First-principles data

## cubic Rh$_{7}$V (Fm$\bar{3}$m)
PET-OMat-S (machine-learned potential) results
cell volume per atom: 13.9 A^3/atom

## monoclinic C$_{2}$F$_{4}$Lu$_{3}$Sc (Cm)
r2SCAN+D3(BJ) results
cell volume per atom: 14.3 A^3/atom

## scheelite CaO$_{4}$W
DFT (LDA) results
cell volume per atom: 12.2 A^3/atom
experimental value: volume = 13.02 Å³/atom (298 K, diffraction)

## Li2Ta3Nb3O16 (C2)
DFT-r2SCAN results
E$_{f}$: -2.95 eV per atom